DFT results

B2 CoAl (Pm-3m) / PBE (remark: without LO-TO splitting) / ω_max(Γ): 328 1/cm
trigonal ordered Ge0.25Si0.75 (P3m1) / PET-OMAD-S (machine-learned potential) (remark: without LO-TO splitting) / ω_max(Γ): 487 1/cm; vs observed: Ge0.25Si0.75 (diamond-type random alloy, Fd-3m): highest zone-centre phonon = 502 cm⁻¹ (film, 300 K, Raman scattering)
trigonal Au-Cu-Sn compound AuCuSn2 (P-3m1) / r2SCAN (remark: without LO-TO splitting) / ω_max(Γ): 204 1/cm
tetragonal RhSe2 (rhodium selenide) (P42/mnm) / PBEsol (remark: without LO-TO splitting) / ω_max(Γ): 260 1/cm
tetragonal ZrWTi2Ge4 (zirconium tungsten titanium germanide) (I-4m2) / PET-MAD-S 1.6 (machine-learned potential) (remark: without LO-TO splitting) / ω_max(Γ): 313 1/cm
cubic Ti-Cu-Pt compound TiCu2Pt (Fm-3m) / PBEsol (remark: without LO-TO splitting) / ω_max(Γ): 248 1/cm
trigonal TiSi2C3 (P3m1) / PET-OMat-S (machine-learned potential) (remark: without LO-TO splitting) / ω_max(Γ): 795 1/cm
rhombohedral MgGeS3 (R-3) / PET-OMAD-S (machine-learned potential) (remark: without LO-TO splitting) / ω_max(Γ): 367 1/cm
trigonal Al2InPAs2 (P3m1) / PBEsol (remark: without LO-TO splitting) / ω_max(Γ): 413 1/cm
tetragonal Ge3C (P-4m2) / GFN1-xTB (tight binding) (remark: without LO-TO splitting) / ω_max(Γ): 442 1/cm
rhombohedral Cu2InScO4 (copper indium scandium oxide) (R-3m) / PBEsol (remark: without LO-TO splitting) / ω_max(Γ): 731 1/cm
epsilon-TiH2 / RPBE (remark: without LO-TO splitting) / ω_max(Γ): 1330 1/cm
griceite (LiF), external pressure of 5 GPa / PET-OMAD-S (machine-learned potential) (remark: without LO-TO splitting) / ω_max(Γ): 313 1/cm; vs observed: LiF (Fm-3m) at ambient pressure: highest zone-centre phonon = 305.2 cm⁻¹
hexagonal close-packed Y / PET-OMat-S (machine-learned potential) (remark: without LO-TO splitting) / ω_max(Γ): 141 1/cm
rock-salt CaO (Fm-3m), +3% uniaxial strain along [001] / PBEsol (remark: without LO-TO splitting) / ω_max(Γ): 291 1/cm; vs observed: unstrained CaO (Fm-3m): highest zone-centre phonon = 311 cm⁻¹
AuCu3-type YSn3 (Pm-3m) / r2SCAN (remark: without LO-TO splitting) / ω_max(Γ): 147 1/cm